NiAu (Pm-3m), keeping the PdAu lattice
functional: DFT (r2SCAN)
density of states N(E) averaged over approximately E$_{F}$ ± 0.2 eV: 1.273 states/eV per atom
mean magnitude of the group velocity on the Fermi surface: 2.756 10⁵ m/s
spin polarization near the Fermi level: -75.51 %
maximum site-projected spin moment: 0.738 μ_B

Co5AgAl6 (Cmmm)
functional: LAK
remark: doubtful: it includes the strain energy of another functional's geometry
E$_{f}$: -0.29 eV atom⁻¹

Li$_{3}$MgPt$_{4}$Zn$_{4}$ (Cm)
functional: DFT (r2SCAN)
atomic volume: 13.9 A^3/atom

W$_{2}$CoAg (Pmm2), 8 GPa
functional: revTPSS
density of states N(E) averaged over approximately E$_{F}$ ± 0.2 eV: 0.791 states/eV per atom
mean magnitude of the group velocity on the Fermi surface: 3.359 10⁵ m/s

VReFe$_{4}$ (F-43m)
functional: DFT-PBEsol
atomic volume: 11.3 A^3/atom

ScBN$_{2}$ (C2/m)
functional: PET-OMat-S (machine-learned potential)
atomic volume: 9.4 A^3/atom

PtCoPb2O6 (R-3)
functional: hybrid DFT (HSE06)
calculated electronic band gap: 0.00 eV

M-type YTaO$_{4}$
functional: DFT-PBEsol
atomic volume: 12.1 A^3/atom
experimental value: YTaO4 (P2/c): volume 12.21 Å³/atom (diffraction)